Computed values

wurtzite CdS (space group P63mc), +2% uniaxial strain along [0001] / Stillinger-Weber (force field) / total energy per atom referenced to zero strain: 3.392 meV/atom / uniaxial stress σ (positive in tension): 2.190 GPa
wurtzite CdTe (space group P63mc), -0.5% uniaxial strain along [0001] / HSE06 / volume per atom: 35.3 Å^3/atom [experiment: unstrained CdTe (F-43m): volume = 34.01 Å³/atom (diffraction)]
Na2N3Br (space group P4/mbm) / mBEEF / conduction-band effective mass: 0.63 m_e
ScAu5 (space group P4/mmm) / MS2 / E_f: -0.40 eV/atom
Mo-Cu-Ni compound Mo2CuNi (space group Pmm2) / r2SCAN / E_f: 0.14 eV/atom
lead(II) sulfide (space group P4/nmm) / rVV10 / computed bandgap: 0.61 eV [experiment: PbS (galena, Fm-3m): band gap = 0.4 eV]
TaMoN2 (space group Pmm2) / BLYP (remark: doubtful: it includes the strain energy of another functional's geometry) / E_f: -0.85 eV/atom
Au2In3Sb (gold indium antimonide) (space group P-4m2) / r2SCAN-L / volume per atom: 25.2 Å^3/atom
Mg4STeSe2 (space group Amm2) / HSE06 / ρ_calc: 3.176 g/cm³ / mean distance to the closest neighbouring atom: 2.545 Å / lattice parameter a: 4.245 Å / b lattice parameter: 8.513 Å / length of lattice vector c: 12.00 Å / mean Te–neighbor distance (4 nearest neighbors): 2.722 Å
Sr2Fe2OSe2F2 (space group I4/mmm), at 4 GPa / PBEsol / magnetization M: 0.75 μ_B/atom
15R-silicon carbide (space group R3m), -0.8% (11-20) biaxial strain / r2SCAN+D3(BJ) / total energy per atom referenced to zero strain: 2.417 meV/atom / average in-plane normal stress (+ tensile, − compressive): -4.779 GPa
AuPd5As (space group P4/mmm) / SCAN / average DOS within approximately ±0.2 eV of the Fermi level: 0.449 states/eV per atom